First-principles data

Calculations on LiIrGe [P4/nmm] with PBEsol yield an atomic volume of 16.4 Å³ per atom.
With r²SCAN, we obtain for Sc<sub>2</sub>FeSi<sub>2</sub> [C2/m, No. 12] an atomic volume of 16.5 Å³ per atom.
Calculations on CsTaF6 [R-3] with PBE0 yield an atomic volume of 20.3 Å³ per atom.
With r²SCAN, we obtain for CsKPdPo<sub>2</sub> [Pmmn, No. 59] an atomic volume of 38.3 Å³ per atom.
With r²SCAN, we obtain for CsMn2F5 [I422] an atomic volume of 19.7 Å³ per atom.
Calculations on Mn<sub>4</sub>O<sub>5</sub> [P2/c, No. 13] with r²SCAN yield an atomic volume of 11.3 Å³ per atom.
Calculations on UPdGe [Pnma, No. 62] with r²SCAN yield an atomic volume of 20.1 Å³ per atom.
With r²SCAN, we obtain for As<sub>4</sub>O<sub>4</sub>Cl<sub>12</sub> [P-1, No. 2] an atomic volume of 25.1 Å³ per atom.
With r²SCAN, we obtain for Cr4NiB4H [Imm2] an atomic volume of 8.1 Å³ per atom.
Calculations on sodium niobate [Cmcm, No. 63] with PBE yield an atomic volume of 12.2 Å³ per atom. Experiment gives NaNbO3 (Pbcm) a volume of 11.89 Å³/atom (diffraction).
Calculations on NaLiCr<sub>2</sub>S<sub>4</sub> [Imma, No. 74] with PBE yield an atomic volume of 16.9 Å³ per atom.
Calculations on Ni<sub>4</sub>BP [Pmc2<sub>1</sub>, No. 26] with r²SCAN yield an atomic volume of 9.7 Å³ per atom.